Computed values

* zinc-blende GaN in F-43m: DFT (PBEsol) atomic volume 11.4 Å^3/atom [lab value: GaN (P63mc): volume = 11.52 Å³/atom (diffraction)]
* Zn3GaAl2In3O12 in Cm: MACE-MPA-0 (machine-learned potential) atomic volume 11.8 Å^3/atom
* lithium hafnate in C2/c: DFT (PBE) atomic volume 10.2 Å^3/atom
* wolframite-type ScTaO4 in P2/c: DFT-LDA atomic volume 11.3 Å^3/atom
* rhombohedral sodium niobate in R3c: DFT (PBEsol) atomic volume 11.9 Å^3/atom [lab value: volume = 11.93 Å³/atom (84 K, diffraction)]
* beta-silicon nitride in P63/m: DFT (PBEsol) atomic volume 10.5 Å^3/atom [lab value: volume = 10.39 Å³/atom (150 K, diffraction)]
* Pt4Ni2Si3 in Amm2: MACE-MPA-0 (machine-learned potential) atomic volume 14.0 Å^3/atom
* Hf4Sn2SiGeO16 in P-4m2: DFT (PBE) atomic volume 12.4 Å^3/atom
* Hf4CN3 in Pm-3m: DFT (PBE) atomic volume 11.9 Å^3/atom
* ordered In0.5Ga0.25Al0.25Sb in I-42m: DFT (PBEsol) atomic volume 31.6 Å^3/atom
* HgNaLi2 in Fm-3m: DFT (PBEsol) atomic volume 19.8 Å^3/atom
* Co2HfSi2 in I4/mmm: DFT (PBE) atomic volume 13.3 Å^3/atom